Q: What does HSE06 hybrid DFT give for ZnSc2S4 (space group Fd-3m)?
A: The calculated energy gap is 1.57 eV.
Experimentally, it has a band gap of 2.07 eV (powder, diffuse reflectance).

Q: What does r2SCAN meta-GGA give for AcRhSbO (space group P4/nmm)?
A: The calculated energy gap is 0.00 eV.

Q: What does HSE06 hybrid DFT give for C6H2O2N2Cl2 (space group P-1)?
A: The calculated energy gap is 2.49 eV.

Q: What does HSE06 hybrid DFT give for SrBi2O3(TeO3) (space group R3)?
A: The calculated energy gap is 3.72 eV.